How well do first-principles methods describe NaNH2 (Fddd)?

Density
- calculated, r²SCAN+D3: 1.53 g/cm³
- expt.: 1.39 g/cm³ (298 K)
- expt.: 1.4 g/cm³

Volume
- calculated, r²SCAN+D3: 10.58 Å³/atom
- expt.: 11.79 Å³/atom (diffraction)

Formation energy
- calculated, r²SCAN+D3: -0.446 eV/atom
- expt.: -28.4 kcal/mol, or -0.308 eV/atom (formation enthalpy, 298 K)